CsEr2Cu3S5 (Cmcm): theory against experiment

Volume: calculated: HSEsol 20.19 Å³/atom; r2SCAN 20.78 Å³/atom | measured: 21.11 Å³/atom (diffraction)